{"compound": "PbSnSb2", "space_group": "P-6m2, no. 187", "method": "LDA", "length of lattice vector a [Å]": 5.148, "lattice constant c [Å]": 6.076, "density [g/cm^3]": 6.782, "mean nearest-neighbor separation [Å]": 2.972}
{"compound": "half-Heusler LiMgAs", "system": "+0.75% strain applied along the [001] axis", "method": "GW (G0W0@PBE)", "calculated band-gap energy [eV]": 2.02}
{"compound": "Pt4GeSi", "space_group": "P-6m2, no. 187", "method": "PW91", "near-Fermi-level density of states (DOS, window half-width ≈ 0.2 eV) [states/eV per atom]": 0.452}
{"compound": "CdHgZn2Te4", "space_group": "P3m1", "method": "LDA", "harmonic average of the effective mass of holes over crystal directions [m₀]": 0.102}
{"compound": "NbO2", "space_group": "I41/amd", "method": "PBE", "atomic volume [A^3/atom]": 12.1, "observed": "NbO2 (I41/a): volume 11.69 Å³/atom (diffraction)"}
{"compound": "GeSi3", "space_group": "P3m1, no. 156", "system": "under biaxial strain of -1% in the (10-10) plane", "method": "Tersoff (force field)", "lowest ω_opt(Γ) (< 0 if imaginary) [cm-1]": 141.5}
{"compound": "B3 zinc oxide", "system": "under biaxial strain of +3% in the (111) plane", "method": "PET-OMat-S (machine-learned potential)", "atomic volume [A^3/atom]": 12.9, "observed": "unstrained ZnO (P63mc): volume 11.90 Å³/atom (298 K, diffraction)"}
{"compound": "HfTi3O8", "space_group": "C222, no. 21", "system": "under biaxial strain of -1% in the (001) plane", "method": "HSE06", "calculated band-gap energy [eV]": 3.72}
{"compound": "MgZnO2", "space_group": "R3m, no. 160", "method": "PBE", "remark": "doubtful: it includes the strain energy of another functional's geometry", "ΔH_f [eV/atom]": -1.97}
{"compound": "HfTiO4", "space_group": "P-4m2", "method": "PBE", "calculated E_g^dir [eV]": 2.485}
{"compound": "alpha′-Ag3In", "method": "LDA", "near-Fermi-level density of states (DOS, window half-width ≈ 0.2 eV) [states/eV per atom]": 0.311}
{"compound": "PtNi3Ge4", "space_group": "R3, no. 146", "method": "r2SCAN", "remark": "doubtful: it includes the strain energy of another functional's geometry", "ΔH_f [eV/atom]": -0.10}
{"compound": "chromium disilicide (CrSi2)", "space_group": "I4/mmm, no. 139", "method": "PET-OMat-S (machine-learned potential)", "incompressibility [GPa]": 196, "observed": "CrSi2 (P6222): bulk modulus 172 GPa (single crystal)"}
{"compound": "indium monoselenide (InSe)", "system": "2D form", "method": "r2SCAN", "conduction band minimum below the vacuum level [eV]": 4.27}
{"compound": "Li2BaGa2", "space_group": "I4/mmm, no. 139", "method": "PBE", "near-Fermi-level density of states (DOS, window half-width ≈ 0.2 eV) [states/eV per atom]": 0.391}
{"compound": "WMoSe4", "system": "2D form, uniaxial strain of +0.75% in the sheet plane, transverse to the shortest primitive vector", "method": "GFN1-xTB (tight binding)", "ΔE vs. the undeformed cell [meV atom⁻¹]": 0.498, "σ_2D (uniaxial, tensile positive) [N/m]": 0.654}